We ran DFT (r2SCAN) on the barium hafnium tungsten oxide BaHfWO₆ (P1̄, No. 2) and found that its atomic volume is 14.6 Å^3/atom.
We ran DFT (r2SCAN) on La2Mg3N4 (P-3m1) and found that its atomic volume is 15.5 Å^3/atom.
We ran r²SCAN+U on Mo₄O₃(PO₄)₂ (P1̄, No. 2) and found that its atomic volume is 11.9 Å^3/atom.
When Ga2O3 (C2/m) is measured, the volume is 10.44 Å³/atom (273 K, diffraction). We ran DFT (r2SCAN) on beta-Ga2O3 (C2/m) and found that its atomic volume is 10.5 Å^3/atom.